Simulation summary

Within r2SCAN-L, Bi at the W position (next to 1 C and 5 N) in monoclinic NbW₃CN₃ (Cm) (sublattice concentration 1/9) (remark: doubtful: it includes the strain energy of another functional's geometry) is found to have a substitution energy of 4.7 eV. Within HSE, a neutral Ca vacancy (site 3 of 3) in Ba5Sr2Ca5 (C2/m) (36-atom cell, from the pure elements) (remark: doubtful: it includes the strain energy of another functional's geometry) is found to have a defect formation energy of 0.7 eV. Within r²SCAN, tetragonal HfPt₂Cu (I4/mmm) is found to have a density of states within about 0.2 eV of the Fermi level of 0.346 states/eV per atom and a mean Fermi velocity of 6.162 10⁵ m/s. Mn at the Si position in α-iron disilicide (sublattice concentration 1/16) was studied in PBEsol+DMFT, where its largest lasting moment of a d shell in the paramagnet equals 3.185 μB and its largest instantaneous moment of a d shell equals 3.409 μB. Within GGA-PBEsol, the (10-10) surface of Ti2NbAl3 (P-3m1) (7.8 Å film) is found to have a density of states within about 0.2 eV of the Fermi level of 0.906 states/eV per atom. A neutral missing N atom in cubic Mg₃AuN (Pm3̄m) (40-atom host supercell) was studied in r²SCAN (remark: doubtful), where its density of states within about 0.4 eV of the Fermi level equals 0.302 states/eV per atom. hexagonal Nb₃Ru₃GeSi₂ (P6̄2m) was studied in AM05 (remark: doubtful: it includes the strain energy of another functional's geometry), where its energy of formation equals -0.6 eV per atom. tetragonal V₇Ru(100) surface (I4/mmm) (film thickness 8.4 Å) was studied in HSE (remark: doubtful: it includes the strain energy of another functional's geometry), where its surface energy equals 2.9 J/m². CuAl7 (P4/mmm) was studied in rev-vdW-DF2 (remark: doubtful), where its density of states within about 0.4 eV of the Fermi level equals 0.351 states/eV per atom. In substituting for Ga (12-fold site) in IrGa2 (P-62m) (1 in 18) was studied in HSE, where its substitution energy equals 1.0 eV. Within AM05, neutral antisite Ta on the vanadium sublattice in tetragonal TaV₂Mn₃ (P4/mmm) (24-atom host supercell) is found to have a density of states within about 0.4 eV of the Fermi level of 0.514 states/eV per atom. The (010) surface of Lu2Si2O7 (P21/c) (5.3 Å film) was studied in r²SCAN, where its electron affinity equals 2.6 eV. tetragonal BaMn₂PAs(100) surface (I4mm) (film thickness 3.8 Å) was studied in HSE, where its net moment equals 1.6 μB per atom. Within GGA-PBEsol, TiIr4Al5 (P4/mmm) is found to have a density of states within about 0.2 eV of the Fermi level of 0.276 states/eV per atom, a shear modulus (Hill average) of 111.8 GPa, a Young's modulus (Hill average) of 282.6 GPa, an elastic constant C11 of 383.8 GPa, an elastic constant C12 of 111.7 GPa and an elastic constant C13 of 149.2 GPa. Within r2SCAN+D3(BJ)-ATM, orthorhombic Sr₄Ti₄O₁₁ (Pmm2) (remark: doubtful: it includes the strain energy of another functional's geometry) is found to have an energy of formation of -3.4 eV per atom. Within MACE-MPA-0 (machine-learned potential), Sn at the As position (site 1 of 2) in triclinic In₃Ga₃P₄As₂ (P1) (sublattice concentration 1/6) is found to have a substitution energy of 1.3 eV. Within GGA-PBEsol, B at the C position (site 1 of 2) in monoclinic Nb₂VCN₂ (Pm) (sublattice concentration 1/4) is found to have a substitution energy of 1.3 eV. monoclinic MgCd₂ZnO₄(010) surface (C2/m) (film thickness 7.9 Å) was studied in GGA-PBEsol, where its surface energy equals 1.5 J/m². monoclinic barium titanate(110) surface (C2/c) (film thickness 15.1 Å) was studied in GGA-PBEsol, where its surface energy equals 0.4 J/m². orthorhombic ScAgSe₂(100) surface (P2₁2₁2₁) (film thickness 6.0 Å) was studied in HSE, where its electron affinity equals 3.8 eV. Within HSE06+D3(BJ), Rh at the Hf position in monoclinic hafnium triselenide (P2₁/m) (sublattice concentration 1/8) is found to have a theoretical widest gap near the Fermi level of 0.361 eV and a theoretical gap between filled and empty levels of 0.000 eV. Measurements on undoped HfSe3 (P21/m) find a band gap of 1.02 eV. Within r²SCAN, S at the P position (site 2 of 2) in tetragonal In₅P₄Sb (I4̄m2) (12.5% S-doped) is found to have a lattice constant a of 4.299 Å, a lattice constant c of 30.17 Å, a mean distance from the doped site to its 4 nearest neighbours of 2.652 Å and a change in volume per atom of 1.545 %. trigonal Hf₃NbAl₂C₂ (P3m1) was studied in HSE, where its density of states within about 0.4 eV of the Fermi level equals 0.248 states/eV per atom. Within GGA-PBEsol, tetragonal MnFeNi₆ (P4/mmm) is found to have an energy of formation of -0.1 eV per atom. In at the Ni position in CuAl2-type Ta₂Ni (sublattice concentration 1/8) was studied in HSE (remark: doubtful: it includes the strain energy of another functional's geometry), where its substitution energy equals 2.1 eV. Within HSE, tetragonal Ga₂S₂Te (I4₁md) is found to have a theoretical widest gap near the Fermi level of 3.045 eV and a theoretical gap between filled and empty levels of 3.045 eV. Within MACE-MPA-0 (machine-learned potential), CoZnSn (Ama2) is found to have a lowest optical phonon at the zone centre (negative if imaginary) of 78.52 cm⁻¹. Within GGA-PBEsol, Mg at the Nb position in D022 niobium trialuminide (I4/mmm) (sublattice concentration 1/9) is found to have a density of states within about 0.4 eV of the Fermi level of 0.214 states/eV per atom. The (110) surface of CrMn2Si (P4/mmm) (7.9 Å film) was studied in WC (remark: doubtful), where its work function equals 4.7 eV. Within MVS, orthorhombic TaPt₂(001) surface (Immm) (film thickness 12.7 Å) is found to have a density of states within about 0.2 eV of the Fermi level of 0.823 states/eV per atom. Within HSE, orthorhombic Cs₂MgBrCl₃ (Immm) is found to have an elastic Debye temperature of 161.5 K. tetragonal RuCu₂Al₃ (P4/mmm) was studied in GGA-PBEsol, where its elastic constant C33 equals 225.7 GPa, its elastic constant C44 equals 106.3 GPa, its Poisson's ratio (Hill average) equals 0.273, its longitudinal speed of sound in a polycrystal equals 6.371 km/s, its transverse speed of sound in a polycrystal equals 3.558 km/s and its elastic Debye temperature equals 501.2 K.